| formula | space group | system | method | remark | highest phonon wavenumber at q = 0 (without LO–TO splitting) [cm⁻¹] | lab value |
|---|---|---|---|---|---|---|
| inverse perovskite Ti3AlN | - | +1.5% axial strain in the [110] direction | MACE-MPA-0+D3(BJ) (machine-learned potential) | without LO-TO splitting | 534 | - |
| Pt1 Se2 | - | 2D sheet, biaxial strain ε_∥ = +1% | GFN1-xTB (tight binding) | without LO-TO splitting | 216 | - |
| Mo1 W1 | Cmmm | +1.6% [001] uniaxial strain, lateral dimensions fixed | PET-OMat-S (machine-learned potential) | without LO-TO splitting | 228 | - |
| Nb7Fe6 | R-3m | - | PET-OMat-S (machine-learned potential) | without LO-TO splitting | 295 | - |
| Bi1 Na1 | P4/mmm | - | PET-MAD-S 1.6 (machine-learned potential) | without LO-TO splitting | 166 | - |
| Hf1 O4 Sn1 | Cm | - | PBEsol | without LO-TO splitting | 854 | - |
| CoAl2 | Cmmm | - | PBE | without LO-TO splitting | 467 | - |
| Ge1 Mg1 O2 | P4/nmm | - | vdW-DF-cx | without LO-TO splitting | 720 | - |
| O1 Pt1 Te1 | P3m1 | - | rVV10 | without LO-TO splitting | 285 | - |
| trigonal Te | P3121 | ε_biax = -2% in the (0001) plane | PBEsol | without LO-TO splitting | 124 | unstrained Te (P3221): highest zone-centre phonon = 141 cm⁻¹ (Raman at room temperature) |
| C2 Ca1 | I4/mmm | - | PBEsol | without LO-TO splitting | 1865 | highest zone-centre phonon = 1858 cm⁻¹ (Raman) |
| Ag1 Al2 Co1 | P4/mmm | - | MACE-MPA-0 (machine-learned potential) | not the ground state; without LO-TO splitting | 345 | - |
| Al1 Hf2 K1 O6 | P4/mmm | - | PBEsol | without LO-TO splitting | 925 | - |
| Bi2 Co3 P2 | C2/m | - | MACE-MPA-0 (machine-learned potential) | without LO-TO splitting | 339 | - |
| CsCl-type NbRu | - | - | PBE | without LO-TO splitting | 124 | - |
| Ge2SSe | R-3m | at 0.5 GPa | PBE | without LO-TO splitting | 192 | - |